optB86b-vdW predicts that W2Pt4Ni3 in C2/m, #12 (ε_[100] = -2.4%, uniaxial) has a computed band gap of 0.00 eV. GAM predicts that PtB2SiO6 in R-3, #148 has a density of states within about 0.2 eV of the Fermi level of 1.004 states/eV per atom. rev-vdW-DF2 predicts that TiZr2Se3Te2S in Cm, #8 (in the HfZr2Se3Te2S lattice) has a density of states within about 0.2 eV of the Fermi level of 0.268 states/eV per atom. HSE06 hybrid DFT gives Mg2ScHg in I4/mmm, #139 a density of states within about 0.2 eV of the Fermi level of 0.280 states/eV per atom. r2SCAN meta-GGA predicts that SnSi7C2Ge6 in R3m, #160 has a computed band gap of 0.00 eV. PET-OMat-S (machine-learned potential) predicts that Nb2RuPt3Si4 in P-4m2, #115 (under an applied pressure of 15 GPa) has a volume of 14.6 Å³ per atom. HSE06+D3 gives Sb2Se2Te in R-3m, #166 (ε_[11-20] = +2%, uniaxial) a volume of 28.9 Å³ per atom. In the lab, unstrained Sb2Se2Te (R3m) shows a volume of 28.79 Å³/atom (diffraction). DFT (PBEsol) predicts that Cu2GaAlO4 in P-3m1 (+1.6% biaxial strain in the (0001) plane, other dimensions held) has an electron effective mass of 0.54 electron masses. optB88-vdW gives TaReTe4 in Pmma, #51 (remark: doubtful: it includes the strain energy of another functional's geometry) a formation energy of -0.11 eV per atom. r2SCAN meta-GGA gives Cu5Li4 in I4/mmm, #139 a formation energy of 0.02 eV per atom. HSE06 hybrid DFT predicts that Ca2Lu3ScO8 in Cm, #8 has a computed smallest direct gap of 4.869 eV. HISS+SOC gives CBrN in R3m, #160 (in the CIN lattice) a computed band gap of 7.29 eV. TM gives LaInOSe2 in Aem2, #39 (remark: doubtful: it includes the strain energy of another functional's geometry) a formation energy of -1.90 eV per atom. MACE-MPA-0 (machine-learned potential) gives Mo3Pt3Co2 in Pmm2, #25 a volume of 14.4 Å³ per atom. HISS predicts that SrRuTeO6 in P312 (-2.25% biaxial strain in the (0001) plane) has a largest spin moment on one atom of 1.379 μB. HSE06 hybrid DFT predicts that CsLiFeS2 in Cmme, #67 (all spins aligned parallel) has a computed band gap of 2.08 eV.